Computed values

With PBEsol, we obtain for Pd2Co3Si10 (#12) a volume of 14 Å³/atom.
With PBE, we obtain for wurtzite AlSb (P63mc) a volume of 30 Å³/atom. When AlSb (F-43m) is measured, the volume is 28.86 Å³/atom (diffraction).
With Stillinger-Weber (force field), we obtain for ZnCd3Te2Se2 (#38) (-1.2% uniaxial strain along [001]) a volume of 29 Å³/atom.
Calculations on NiCoSi4 (#166) (+2% biaxial strain in the (10-10) plane) with PBE yield a volume of 13 Å³/atom.